Calculated properties

| compound | experiment | functional | remark | HV (empirical estimate) [GPa] | aggregate compressional wave velocity VP [km s⁻¹] | S-wave velocity of the polycrystalline material [km s⁻¹] | θD from elastic constants [K] |
|---|---|---|---|---|---|---|---|
| InSb | Knoop hardness 2.2 GPa (sphalerite, 25 g load), longitudinal speed of sound 3.66 km/s (298 K), transverse speed of sound 1.91 km/s (293 K), Debye temperature 200 K (zincblende, 0 K) | optB86b-vdW | doubtful | 2.798 | 3.414 | 1.832 | 185.2 |
| GaSb | Knoop hardness 4.41 GPa, longitudinal speed of sound 4.26 km/s (298 K), transverse speed of sound 2.52 km/s, Debye temperature 266 K (zincblende, 300 K) | r²SCAN | - | 5.248 | 4.252 | 2.510 | 270.1 |
| B3 AlP | Vickers hardness 9.4 GPa (zincblende), Debye temperature 687 K (300 K) | WC | - | 6.871 | 7.902 | 4.430 | 534.1 |
| GaAs | microindentation hardness 721 kgf/mm² (zinc blende, 20 g load, PMT-3 microhardness tester), longitudinal speed of sound 5150 m/s, or 5.15 km/s, transverse speed of sound 3.35 km/s (300 K), Debye temperature 350 K | PET-OMAD-S (machine-learned potential) | - | 5.653 | 4.634 | 2.661 | 310.7 |